Simulation summary

Q: What does hybrid DFT (HSE06) give for NbSb7F40 (space group P-1)?
A: The bandgap calculated with spin–orbit coupling (SOC) is 6.05 eV.

Task: estimate the hybrid DFT (HSE06) result for Mg8GaSb7F40 (space group P1).
Answer: bandgap calculated with spin–orbit coupling (SOC) 5.62 eV

Q: What does r2SCANh give for Bi₁₆Zr₇GeO₄₀ (space group Cm, no. 8)?
A: The bandgap calculated with spin–orbit coupling (SOC) is 2.16 eV, the calculated density is 9.23 g/cc and the E_compound − E_competing phases is 97 meV per atom.

Q: What does r2SCANh give for MgCd₇Ga₈P₈S₈ (space group P1, no. 1)?
A: The bandgap calculated with spin–orbit coupling (SOC) is 2.32 eV, the calculated density is 4.36 g/cc and the E_compound − E_competing phases is 49 meV per atom.

Task: estimate the r2SCANh result for LiCu₁₅Ga₁₆Te₁₆S₁₆ (space group P1, no. 1).
Answer: bandgap calculated with spin–orbit coupling (SOC) 1.62 eV, calculated density 5.30 g/cc and E_compound − E_competing phases 42 meV per atom

Task: estimate the r2SCANh result for lutetium gallium aluminum phosphide (LuGa₁₁Al₄P₁₆) (space group I4̄2m, no. 121).
Answer: bandgap calculated with spin–orbit coupling (SOC) 2.31 eV, calculated density 3.86 g/cc and E_compound − E_competing phases 68 meV per atom

Q: What does r2SCANh give for bismuth scandium indium oxide (Bi₈ScIn₇O₂₄) (space group P1, no. 1)?
A: The bandgap calculated with spin–orbit coupling (SOC) is 3.74 eV, the calculated density is 8.63 g/cc and the E_compound − E_competing phases is 35 meV per atom.

When Y6Si2.5S14 (alloy, hexagonal, P63) is measured, the band gap is 2.4 eV.
Q: What does hybrid DFT (HSE06) give for Y₁₂Si₅S₂₈ (space group P1, no. 1)?
A: The bandgap calculated with spin–orbit coupling (SOC) is 2.67 eV.

Q: What does HSEsol give for Ag₈InGa₇Te₈S₈ (space group P1, no. 1)?
A: The bandgap calculated with spin–orbit coupling (SOC) is 1.42 eV, the calculated density is 5.62 g/cc and the E_compound − E_competing phases is 35 meV per atom.

Task: estimate the hybrid DFT (HSE06) result for (NO₂)₈TaSb₇F₄₈ (space group Immm, no. 71).
Answer: bandgap calculated with spin–orbit coupling (SOC) 5.75 eV

Q: What does hybrid DFT (HSE06) give for Ba₁₆Hf₃ZrTi₁₂O₄₈ (space group I4mm, no. 107)?
A: The bandgap calculated with spin–orbit coupling (SOC) is 3.61 eV, the calculated density is 6.55 g/cc and the E_compound − E_competing phases is 8 meV per atom.

Task: estimate the hybrid DFT (HSE06) result for Ba₈TiW₁₆O₅₁(TeO₃)₇ (space group Cm, no. 8).
Answer: bandgap calculated with spin–orbit coupling (SOC) 4.05 eV

When SbSiTe3 (R-3) is measured, the band gap is 0.6 eV (powder, optical absorption edge).
Task: estimate the r2SCAN's bands with HSE06's correction to the gap (with spin-orbit coupling) result for SbSiTe₃ (space group R3̄, no. 148) (temperature: 300, carriers: holes, doping: 19).
Answer: bandgap calculated with spin–orbit coupling (SOC) 0.75 eV

Task: estimate the HSEsol result for In8As7PS32 (space group I-4).
Answer: bandgap calculated with spin–orbit coupling (SOC) 2.99 eV, calculated density 3.43 g/cc and E_compound − E_competing phases 66 meV per atom

Q: What does r2SCANh give for Sr16Rh8Ta7PO48 (space group I4/m)?
A: The bandgap calculated with spin–orbit coupling (SOC) is 2.03 eV, the calculated density is 7.28 g/cc and the E_compound − E_competing phases is 57 meV per atom.

Task: estimate the hybrid DFT (HSE06) result for potassium silver aluminum oxide (KAg₇Al₈O₁₆) (space group P6̄m2, no. 187).
Answer: bandgap calculated with spin–orbit coupling (SOC) 2.78 eV, calculated density 5.85 g/cc and E_compound − E_competing phases 69 meV per atom